DFT results

1. fluorite-type PtAl2: DFT (r2SCAN) density 8.036 g/cm³, mean distance to the nearest neighbour 2.557 Å, lattice constant a 5.905 Å, mean distance from Al to its 4 nearest neighbours 2.557 Å; vs experiment: density 7.963 g/cm³ (X-ray), a = 5.922 Å (cubic)
2. 1T-NbS2 (P-3m1): r2SCAN+D3(BJ) density 4.526 g/cm³, mean distance to the nearest neighbour 2.471 Å, lattice constant a 3.366 Å, lattice constant c 5.871 Å, mean distance from S to its 3 nearest neighbours 2.471 Å; vs experiment: NbS2 (P-3m1): a = 3.42, c = 5.938 Å (film, 293 K, synchrotron powder XRD); NbS2 (rhombohedral, R3m): density 4.4 g/cm³ (298 K)
3. Hf8VMo (P2/m), 1 + 1 superlattice: DFT (r2SCAN) density 12.54 g/cm³, mean distance to the nearest neighbour 2.783 Å, lattice constant a 3.130 Å, lattice constant b 4.841 Å, lattice constant c 13.76 Å, β of the conventional cell 90.02 °
4. ZrTiSiGe (Pmm2, No. 25), 2/2 SL: DFT (PBEsol) density 6.065 g/cm³, mean distance to the nearest neighbour 2.686 Å, lattice constant a 3.850 Å, lattice constant b 4.489 Å, lattice constant c 7.599 Å, mean distance from Ge to its 12 nearest neighbours 2.879 Å
5. TiBrClI2 (Cmmm, No. 65), 1/1 SL: HSE06+D3 density 4.216 g/cm³, mean distance to the nearest neighbour 2.504 Å, lattice constant a 8.507 Å, lattice constant b 9.876 Å, lattice constant c 7.821 Å, mean distance from Br to its nearest neighbour 2.392 Å
6. CoSnPb (P4/nbm, No. 125), 2/2 SL: DFT (r2SCAN) density 11.01 g/cm³, mean distance to the nearest neighbour 2.734 Å, lattice constant a 6.439 Å, lattice constant c 11.20 Å, mean distance from Sn to its 15 nearest neighbours 3.184 Å, mean distance from Pb to its 15 nearest neighbours 3.247 Å
7. TiCoNiAl2 (Pm, No. 6), 1/1 SL: DFT (PBEsol) density 5.564 g/cm³, mean distance to the nearest neighbour 2.466 Å, lattice constant a 4.740 Å, lattice constant b 2.755 Å, lattice constant c 10.14 Å, β of the conventional cell 98.69 °
8. MnCrB4 (P6/mmm), 2 + 2 superlattice: DFT (PBEsol) density 5.637 g/cm³, mean distance to the nearest neighbour 1.886 Å, lattice constant a 2.960 Å, lattice constant c 11.66 Å, mean distance from Cr to its 12 nearest neighbours 2.256 Å, mean distance from Mn to its 12 nearest neighbours 2.237 Å
9. CeAuSbBi (Pmm2): DFT (PBEsol) density 11.19 g/cm³, mean distance to the nearest neighbour 3.049 Å, lattice constant a 4.504 Å, lattice constant b 4.508 Å, lattice constant c 9.760 Å, mean distance from Ce to its 12 nearest neighbours 3.291 Å
10. PtInSi (P4/nmm, No. 129): DFT (r2SCAN) density 10.02 g/cm³, mean distance to the nearest neighbour 2.580 Å, lattice constant a 4.279 Å, lattice constant c 6.119 Å, mean distance from In to its 10 nearest neighbours 2.955 Å
11. Fe6AlGa (Pmmn, No. 59), 2/2 SL: DFT (PBEsol) density 7.894 g/cm³, mean distance to the nearest neighbour 2.448 Å, lattice constant a 4.005 Å, lattice constant b 5.660 Å, lattice constant c 8.014 Å, mean distance from Ga to its 8 nearest neighbours 2.452 Å
12. Zn2SeS (P3m1, No. 156), 2/2 SL: DFT (r2SCAN) density 4.754 g/cm³, mean distance to the nearest neighbour 2.371 Å, lattice constant a 3.903 Å, lattice constant c 12.80 Å, mean distance from S to its 4 nearest neighbours 2.360 Å, mean distance from Se to its 4 nearest neighbours 2.429 Å
13. HfTiRhAu3 (P4mm, No. 99), 1/1 SL: DFT (r2SCAN) density 15.00 g/cm³, mean distance to the nearest neighbour 2.773 Å, lattice constant a 3.435 Å, lattice constant c 8.635 Å, mean distance from Hf to its 10 nearest neighbours 2.845 Å, mean distance from Ti to its 10 nearest neighbours 2.811 Å
14. IrCd4 (Ccce): DFT (PBEsol) density 9.182 g/cm³, mean distance to the nearest neighbour 2.694 Å, lattice constant a 6.229 Å, lattice constant b 11.97 Å, lattice constant c 6.227 Å, mean distance from Cd to its 9 nearest neighbours 3.113 Å
15. Ba2Pt2InSnGe4 (P4mm), 1 + 1 superlattice: DFT (r2SCAN) density 8.396 g/cm³, mean distance to the nearest neighbour 2.772 Å, lattice constant a 4.715 Å, lattice constant c 10.58 Å, mean distance from Sn to its 5 nearest neighbours 2.818 Å, mean distance from In to its 5 nearest neighbours 2.834 Å
16. WRh2Ni (Amm2, No. 38): DFT (r2SCAN) density 13.96 g/cm³, mean distance to the nearest neighbour 2.617 Å, lattice constant a 4.270 Å, lattice constant b 5.384 Å, lattice constant c 9.280 Å, mean distance from W to its 12 nearest neighbours 2.661 Å